Calculated properties

[DFT-PBEsol] (010) baddeleyite-type hafnia surface, 10.3 Å film: IP = 3.6 eV
[PBE0@PBE] ordered Hf0.5Zr0.5PtSe4, two-dimensional (2D) nanosheet: IP = 6.3 eV
[r2SCAN+rVV10] (010) aluminum niobate surface in Pbcn, 5.6 Å film: IP = 7.8 eV
[PBEsol+D3(BJ)] SnGe2 in P-3m1, (10-11) surface, 3.4 Å film, hydrogen-capped: IP = 4.8 eV
[DFT (LDA)] rhombohedral bismuth triiodide in R-3, two-dimensional (2D) nanosheet, 2 layers: IP = 6.7 eV [measured: BiI3 (R-3): ionisation energy = 6 eV (film, ultraviolet photoelectron spectroscopy)]
[DFT-PBE] (100) beta-InGaO3 surface, 12.9 Å film: IP = 6.7 eV
[DFT (LDA)] (010) Ga3P2As surface in Imm2, 11.7 Å film: IP = 5.2 eV
[DFT (LDA)] PbAs2Se2Te2 in R-3m, two-dimensional (2D) nanosheet, 2 layers: IP = 5.2 eV
[HSE06@PBE] (010) Cd3S2Se surface in Imm2, 12.6 Å film: IP = 6.4 eV
[PBE+D3(BJ)] (110) zinc-blende tin carbide surface in F-43m, 5.3 Å film, hydrogen-capped: IP = 4.7 eV
[vdW-DF] (110) lithium arsenide surface in Fm-3m, 10.8 Å film: IP = 3.9 eV
[DFT-PBEsol] ordered Sc0.25In0.5Al0.25N, (010) slab, about 8 Å thick (on the ordered crystal's own axes), with Sb for the outermost N: IP = 5.3 eV
[DFT-PBEsol] (001) cesium monosilicide surface in Cmcm, 7.8 Å film: IP = 2.3 eV
[DFT-PBEsol] (010) InGaS3 surface in Cm, 7.6 Å film: IP = 6.3 eV
[PBE+D3(BJ)] gamma-gallium selenide, two-dimensional (2D) nanosheet, 2 layers: IP = 5.5 eV [measured: GaSe (phase not stated): ionisation energy = 5.4 eV]
[DFT-PBE] (11-20) Al2BAs3 surface in P3m1, 7.6 Å film: IP = 5.2 eV
[DFT-PBEsol] MgO in Fm-3m, (110) surface, 12.0 Å film: IP = 4.7 eV [measured: MgO (Fm-3m): ionisation energy = 6.7 eV (MIES)]
[DFT-PBEsol] (10-10) hexagonal diamond silicon surface, 16.6 Å film, hydrogen-capped: IP = 4.4 eV
[rev-vdW-DF2] t-barium tetrafluorostannate, two-dimensional (2D) nanosheet, 1 layer: IP = 5.8 eV
[DFT-r2SCAN] (11-20) ordered Ge0.5SiSn0.5C surface in P3m1, 3.5 Å film: IP = 5.2 eV
[r2SCANh] ZrSnS4 in P2/m, sheet, 3 layers: IP = 7.2 eV
[HSE06@PBE] (100) HfSnO4 surface in Cmmm, 6.8 Å film: IP = 9.0 eV
[RPBE+D3] germanium carbide, C_Ge^0 in a sheet, 32-atom cell: IP = 4.7 eV
[HSE06+D3(BJ)] (100) KCdSb surface in P4/nmm, 11.9 Å film: IP = 3.7 eV
[DFT-PBEsol] ordered Cd0.5Zn0.5S, (11-20) slab, about 8 Å thick (on the ordered crystal's own axes), with Se for the outermost S: IP = 6.0 eV
[r2SCAN+D3(BJ)] (11-20) ilmenite-type zinc metagermanate surface in R-3, 5.0 Å film: IP = 7.3 eV
[DFT-PBEsol] (100) ordered Zr0.5Ti0.5O2 surface in I-4m2, 3.9 Å film: IP = 7.2 eV
[vdW-DF-cx] (010) ordered Hf0.5Ti0.5O2 surface in Pc, 4.7 Å film: IP = 7.9 eV
[PBE+D3(BJ)] ordered H2Mg0.5Cd0.5O2 in C2/m, two-dimensional (2D) nanosheet, 1 layer: IP = 4.2 eV
[HSE06@PBE] ZnGeBr6 in R3, two-dimensional (2D) nanosheet, 2 layers: IP = 7.7 eV
[DFT-HSE06] Mg2AsCl in R3m, (11-20) surface, 4.4 Å film: IP = 5.8 eV
[DFT-PBE] (11-20) In2GaSbAs2 surface in P3m1, 6.6 Å film: IP = 4.8 eV